Compound & Symmetry & Case & Functional & Remark & Result & experimental value \\
\hline
Sb2Se2Te & R3m, no. 160 & Ga-for-Sb substitution (next to 6 Se), on 1 of 14 sublattice sites & r2SCAN+rVV10 & - & calculated widest gap near the Fermi level 0.487 eV; calculated gap between filled and empty levels 0.487 eV & - \\
BaCoO7P2 & P-1, no. 2 & - & DFT-HSE06 & - & calculated widest gap near the Fermi level 4.873 eV; calculated gap between filled and empty levels 4.873 eV; largest spin moment on one atom 2.678 μB & - \\
Ag2CO3 & P2_1/m, no. 11 & Zr-for-Ag substitution, on 1 of 12 sublattice sites & DFT-HSE06 & - & calculated widest gap near the Fermi level 0.513 eV; calculated gap between filled and empty levels 0.000 eV & Ag2CO3 (P21/m): optical gap = 2.36 eV (from a Tauc plot for an indirect gap, at an unstated temperature, by diffuse reflectance, on a powder) \\
NaHCN2 & Pbcm, no. 57 & neutral N-site vacancy (3-fold site), 40-atom host supercell & DFT-HSE06 & - & calculated widest gap near the Fermi level 2.600 eV; calculated gap between filled and empty levels 2.600 eV; net spin moment of the cell 1 μB; largest spin moment on one atom 0.197 μB & - \\
B7P4AsSb2 & Cm & neutral P vacancy (site 2 of 4), 28-atom cell & DFT (LDA) & doubtful: the cell, or its vacuum, may be too small for this result & calculated widest gap near the Fermi level 0.243 eV & - \\
ordered Hf0.5Zr0.5S2 & - & two-dimensional structure & sX-LDA & - & calculated widest gap near the Fermi level 1.684 eV; calculated gap between filled and empty levels 1.684 eV & - \\
Pb7S4Se3 & C2/m, no. 12 & neutral Se antisite on the Pb site (site 4 of 4), 42-atom host supercell & HSEsol & - & calculated widest gap near the Fermi level 0.864 eV; calculated gap between filled and empty levels 0.864 eV & - \\
AgAlSiS4 & I-4 & - & DFT (LDA) & - & calculated widest gap near the Fermi level 2.854 eV; calculated gap between filled and empty levels 2.854 eV & - \\
AlN7Sc6 & R-3, no. 148 & P-for-N substitution (next to 6 Sc), on 1 of 14 sublattice sites & DFT-r2SCAN & - & calculated widest gap near the Fermi level 0.209 eV; calculated gap between filled and empty levels 0.209 eV & - \\
Sn4Ge2S3Te3 & Pm & neutral H interstitial, 24-atom cell & mTASK & - & calculated widest gap near the Fermi level 0.636 eV; calculated gap between filled and empty levels 0.000 eV & - \\
S4Se3Zn7 & R3, no. 146 & I-for-Se substitution, on 1 of 6 sublattice sites & PBEsol+D3(BJ) & - & calculated widest gap near the Fermi level 1.523 eV; calculated gap between filled and empty levels 0.000 eV & - \\
AgBiO8W2 & C2/m, no. 12 & neutral H in an interstitial position, 24-atom host supercell & DD-r2SCANH & doubtful & calculated widest gap near the Fermi level 2.345 eV & - \\